{"formula": "CdSnP₂ chalcopyrite", "xc": "HSEsol", "TD [K]": 299, "lab value": "Debye temperature = 264 K (chalcopyrite)"}
{"formula": "chalcopyrite ZnGeP2", "sg": "I-42d", "case": "on the r2SCAN structure", "xc": "evGW0", "calculated lowest direct bandgap [eV]": 2.17, "lab value": "smallest direct gap = 2.34 eV (300 K, reflectance spectra)"}
{"formula": "BiMg2VO6", "sg": "Pnma", "xc": "HSE06, corrected for spin-orbit coupling", "calculated lowest direct bandgap [eV]": 4.37}
{"formula": "sphalerite-type CdTe", "xc": "DFT-HSE06", "length of lattice vector a [Å]": 6.573, "lab value": "a = 6.482 Å (zincblende, 298 K)"}
{"formula": "YCo₃B₂", "sg": "No. 191", "xc": "r²SCAN+D4", "Co spin magnetic moment ms [μB]": 0.61}
{"formula": "wurtzite-derived ZnSiN₂", "xc": "BEEF-vdW", "length of lattice vector a [Å]": 5.283, "b lattice parameter [Å]": 6.322, "length of lattice vector c [Å]": 5.074, "lab value": "a = 5.246, b = 6.28, c = 5.022 Å (powder XRD, on the paper's own axes)"}
{"formula": "K₄Nb₂S₁₁", "sg": "No. 29", "xc": "LAK", "enthalpy of formation [eV/atom]": -1.1}
{"formula": "TbB₄", "sg": "No. 127", "xc": "DFT-PBE", "bulk modulus K [GPa]": 180, "lab value": "bulk modulus = 176.1 GPa (powder, 295 K, diamond-cell XRD to 10 GPa)"}
{"formula": "CdI2-type TiCl₂", "sg": "No. 164", "xc": "MACE-MPA-0 (a learned potential that was trained on PBE), at its own relaxed structure and not DFT's", "enthalpy of formation [eV/atom]": -1.5, "lab value": "formation enthalpy = -513.8 kJ/mol (298 K)"}
{"formula": "Zn₃In₂S₆", "sg": "No. 156", "xc": "r²SCAN+D3", "enthalpy of formation [eV/atom]": -0.8}
{"formula": "Sr4V2O4(Se2O5)(SeO3)4", "sg": "Fdd2", "xc": "DFT-PBE", "V/N [Å³/atom]": 16, "lab value": "volume = 14.90 Å³/atom (296 K, diffraction)"}
{"formula": "NiPS₃", "sg": "No. 12", "case": "on the r2SCAN+rVV10 structure", "xc": "PBEsol with its own U and V", "Ni spin magnetic moment ms [μB]": 1.51, "lab value": "ordered moment = 1.05 μB (monoclinic layered honeycomb, for Ni, quoted from earlier experiment)"}
{"formula": "EuF₂", "sg": "No. 225", "xc": "optB88-vdW", "elastic stiffness c33 [GPa]": 117, "elastic stiffness c44 [GPa]": 28.9, "elastic stiffness c66 [GPa]": 28.9, "lab value": "C44 = 29.9 GPa (fluorite, single crystal, 300 K, ultrasonic)"}
{"formula": "perovskite KNiF₃", "xc": "revPBE", "enthalpy of formation [eV/atom]": -2.1}
{"formula": "rhombohedral LaAlO₃", "sg": "No. 167", "xc": "SCAN", "length of lattice vector a [Å]": 5.362, "length of lattice vector c [Å]": 13.101, "lab value": "a = 3.793 Å (perovskite, pseudocubic lattice parameter)"}
{"formula": "chalcopyrite CdSnAs₂", "sg": "No. 122", "xc": "r²SCANh", "calculated bandgap energy [eV]": 0.4, "lab value": "band gap = 0.26 eV"}